{"compound": "PtFe₂", "space_group": "Fd-3m, cubic", "system": "spins up-up-down-down", "method": "GGA-PBEsol", "largest spin moment on one atom [μB]": 2.105}
{"compound": "CaCoF5", "space_group": "C2/m", "system": "-1% biaxial strain in the (001) plane", "method": "r²SCAN", "largest spin moment on one atom [μB]": 3.217, "energy relative to the unstrained cell [meV/atom]": 2.761, "mean in-plane stress, positive in tension [GPa]": -2.421}
{"compound": "Fe₂NbSr₃O₉", "space_group": "P-3m1, trigonal", "method": "GGA-PBEsol", "remark": "doubtful: differences from other cells or methods may come from unequal k-meshes, smearings or other settings", "largest spin moment on one atom [μB]": 2.728}
{"compound": "CdMnSe2", "space_group": "Cm", "system": "-0.8% biaxial strain in the (001) plane", "method": "PBE0", "largest spin moment on one atom [μB]": 4.463}
{"compound": "MnBa₂N₃", "space_group": "P-1, triclinic", "method": "r²SCAN", "largest spin moment on one atom [μB]": 1.207}
{"compound": "MnCuNaSe₂", "space_group": "Cm, monoclinic", "system": "-0.8% biaxial strain in the (001) plane", "method": "r²SCAN", "largest spin moment on one atom [μB]": 4.239, "energy relative to the unstrained cell [meV/atom]": 0.894, "mean in-plane stress, positive in tension [GPa]": -0.824}
{"compound": "NaGdSe2", "space_group": "R-3m", "method": "HSE", "largest spin moment on one atom [μB]": 6.872}
{"compound": "Cu2NiSnO4", "space_group": "P2/m", "system": "spins 90° spiral", "method": "r²SCAN", "largest spin moment on one atom [μB]": 1.633, "energy relative to the parallel start [meV per Ni atom]": -2.785}
{"compound": "Fe₃CdO₄", "space_group": "R-3m, rhombohedral", "method": "HSE", "largest spin moment on one atom [μB]": 3.492}
{"compound": "FeOI", "space_group": "P2/c", "method": "DFT-LDA", "largest spin moment on one atom [μB]": 3.131}
{"compound": "InRuCaBaO₆", "space_group": "F-43m, cubic", "method": "SCAN", "remark": "not the ground state", "largest spin moment on one atom [μB]": 2.004}
{"compound": "Mg2CoO3", "space_group": "Immm", "method": "r²SCAN", "remark": "not the ground state; doubtful: a reported test of magnetic order or of stability may not show what is said of it", "largest spin moment on one atom [μB]": 2.607}
{"compound": "MoPO5", "space_group": "C2/c", "system": "at 6 GPa", "method": "N12", "largest spin moment on one atom [μB]": 0.817}
{"compound": "AlCoY₃S₇", "space_group": "P6₃, hexagonal", "method": "GGA-PBEsol", "largest spin moment on one atom [μB]": 0.770}
{"compound": "Cr₂Se₂ClI", "space_group": "Pmm2, orthorhombic", "system": "+3% biaxial strain in the (001) plane", "method": "MVS", "largest spin moment on one atom [μB]": 3.304}
{"compound": "K2NiPbO4", "space_group": "P2/m", "system": "spins alternating (001) planes", "method": "HISS", "largest spin moment on one atom [μB]": 1.780}
{"compound": "ScMnCl5", "space_group": "C2/c", "system": "spins 90° spiral", "method": "r²SCAN", "largest spin moment on one atom [μB]": 4.273, "energy relative to the parallel start [meV per Mn atom]": -0.895}
{"compound": "Mn₂LaSiN", "space_group": "Cmcm, orthorhombic", "method": "r²SCAN", "largest spin moment on one atom [μB]": 3.469}
{"compound": "VW3S4Te4", "space_group": "P3m1", "method": "GGA-PBEsol", "remark": "doubtful", "largest spin moment on one atom [μB]": 0.516}
{"compound": "double perovskite NbCrSr₂O₆", "system": "spins ferromagnetic", "method": "HSE", "largest spin moment on one atom [μB]": 2.796}
{"compound": "RhRb₅TeO₂", "space_group": "P4/mmm, tetragonal", "method": "DFT-LDA", "largest spin moment on one atom [μB]": 1.250}
{"compound": "gadolinium oxyfluoride", "space_group": "Cmme, orthorhombic", "method": "r²SCAN", "largest spin moment on one atom [μB]": 6.752}
{"compound": "NbV₂TiO₈", "space_group": "P2/m, monoclinic", "method": "HSE", "largest spin moment on one atom [μB]": 1.412}
{"compound": "Sr2CrSbO6", "space_group": "C2/m", "system": "spins 120° spiral", "experimental value": "Sr2CrSbO6 (P-1): ordered moment 2.368 μB (for Cr, 2 K, neutron powder diffraction)", "method": "GGA-PBEsol", "largest spin moment on one atom [μB]": 2.692, "energy relative to the parallel start [meV per Cr atom]": 16.40}
{"compound": "VAlCl₄I₂", "space_group": "C2/m, monoclinic", "method": "CAM-B3LYP", "largest spin moment on one atom [μB]": 1.871}
{"compound": "lanthanum ferrite", "space_group": "Imma, orthorhombic", "system": "+1.6% biaxial strain in the (001) plane", "experimental value": "unstrained LaFeO3 (orthorhombic perovskite, Pnma): ordered moment 4.6 μB (for Fe)", "method": "HSE", "largest spin moment on one atom [μB]": 4.193, "energy relative to the unstrained cell [meV/atom]": 5.551, "mean in-plane stress, positive in tension [GPa]": 4.438}
{"compound": "HfZr2VTe8", "space_group": "P2/m", "method": "HISS", "largest spin moment on one atom [μB]": 2.115}
{"compound": "CuIrBa₂O₆", "space_group": "I4/m, tetragonal", "system": "+2% biaxial strain in the (100) plane", "method": "HSE", "remark": "doubtful", "largest spin moment on one atom [μB]": 1.551}
{"compound": "BaMnCO3F2", "space_group": "P63/m", "system": "spins ferromagnetic", "method": "TASK", "largest spin moment on one atom [μB]": 4.572}
{"compound": "uranium nitride bromide", "space_group": "P4/nmm, tetragonal", "method": "vdW-DF2", "largest spin moment on one atom [μB]": 1.984}
{"compound": "VMg₂O₃", "space_group": "Immm, orthorhombic", "system": "-1% uniaxial strain along [010]", "method": "r²SCAN", "largest spin moment on one atom [μB]": 2.516, "energy relative to the unstrained cell [meV/atom]": 1.070, "uniaxial stress, positive in tension [GPa]": -3.472}
{"compound": "CoSr₂N₂O₈", "space_group": "C2/m, monoclinic", "system": "at 8 GPa", "method": "GGA-PBEsol", "largest spin moment on one atom [μB]": 0.912}